Simulation summary

Sr2HfO4 (I4/mmm, #139), under 15 GPa by MACE-MPA-0+D3(BJ) (machine-learned potential) → bulk modulus B 198 GPa
Sr3In2O5Se (P4/mmm) by r²SCAN → theoretical direct gap Eg,dir 1.402 eV
Na2Nb2Se3Te (P3m1, #156) by GGA-PBEsol → elastic stiffness constant C13 33.63 GPa, elastic stiffness constant C33 105.7 GPa, elastic stiffness constant C44 33.03 GPa, Poisson's ratio (Voigt–Reuss–Hill average) 0.241, longitudinal sound velocity vl (polycrystalline) 4.431 km/s, polycrystalline transverse sound velocity 2.587 km/s
AgZn2GaS4 (Aem2, #39) by r2SCAN-L (remark: doubtful: it includes the strain energy of another functional's geometry) → formation energy -0.75 eV per atom
Ba2SrI6 (P-62m, #189), [11-20] axis strained uniaxially by -1.6% by HSE → theoretical direct gap Eg,dir 3.834 eV, strain energy per atom 0.760 meV atom⁻¹, uniaxial stress (+ tensile, − compressive) -0.384 GPa
La3NbO7 (Pnma, #62), +2.4% biaxial strain in (100), no Poisson relaxation by HISS → theoretical E_gap 5.24 eV [lab value: unstrained La3NbO7 (phase not stated): band gap 3.9 eV (powder)]
Mn4Si7 (P-4c2), -0.8% uniaxial strain along [001] by GGA-PBEsol → theoretical direct gap Eg,dir 0.812 eV [lab value: Mn4Si7 (P-4c2): smallest direct gap 0.9 eV (film, optical absorption)]
Rh3VAs4 (Pm, #6) by PBEsol+DMFT → maximum long-time d-shell magnetic moment in the paramagnetic phase 1.079 μB, largest instantaneous d-shell moment m_inst 2.123 μB, mass enhancement factor 1.786
C3H12TlN (R3m, #160), under 3 GPa by rVV10 (remark: doubtful) → hole effective mass (harmonic mean over directions) 1.002 m_0
distorted-rutile niobium(IV) oxide (I4_1/a, #88), -0.5% biaxial strain parallel to (001) by DSH → theoretical E_gap 1.58 eV [lab value: unstrained NbO2 (I41/a): band gap 0.88 eV]
NbMoWPt2Si6 (P1, #1), ordered P1 structure with 100% unlike-atom pairs by HSE (remark: doubtful: it includes the strain energy of another functional's geometry) → energy relative to the ordered Cm structure 0.058 meV atom⁻¹
Zr2TiRh3 (Immm, #71) by GGA-PBEsol → formation energy -0.82 eV per atom
TiAgAl (P6_3/mmc, #194) by DFT-LDA → bulk modulus B 135 GPa
Pt3ZnPbSb (Cm) by HSE → theoretical E_gap 0.00 eV
Co4PtNi4 (I4/mmm, #139) by GAM → magnetic moment 1.15 μB per atom
Al8Pb (I4/mmm, #139), lattice parameters set to Al8Ge values by HSE → bulk modulus B 104 GPa